{"compound": "Na4Ni5O10", "space_group": "C2/m", "method": "r2SCAN+U", "energy of formation [eV per atom]": -1.27}
{"compound": "SrBC2Cl", "space_group": "P1", "method": "DFT (r2SCAN)", "energy of formation [eV per atom]": -1.06}
{"compound": "Ba6Pt11Si3", "space_group": "P3m1", "system": "nonmagnetic calculation", "method": "DFT (r2SCAN)", "energy of formation [eV per atom]": -0.92}
{"compound": "GaSb2SiV4", "space_group": "I4/mcm", "method": "DFT (r2SCAN)", "energy of formation [eV per atom]": -0.12}
{"compound": "B8 AlP", "method": "DFT (r2SCAN)", "energy of formation [eV per atom]": -0.44, "expt.": "AlP (F-43m): formation enthalpy -160 kJ/mol, or -0.85 eV/atom (298 K, thermochemical tables)"}
{"compound": "IrSiAs", "space_group": "Pmn21", "method": "r2SCAN+rVV10", "energy of formation [eV per atom]": -0.51}
{"compound": "C6Mn2N6Pt3", "space_group": "P-31m", "method": "DFT (r2SCAN)", "energy of formation [eV per atom]": 0.05}
{"compound": "SbSeTeTl", "space_group": "P2_1/m", "method": "r2SCAN+rVV10", "energy of formation [eV per atom]": -0.30}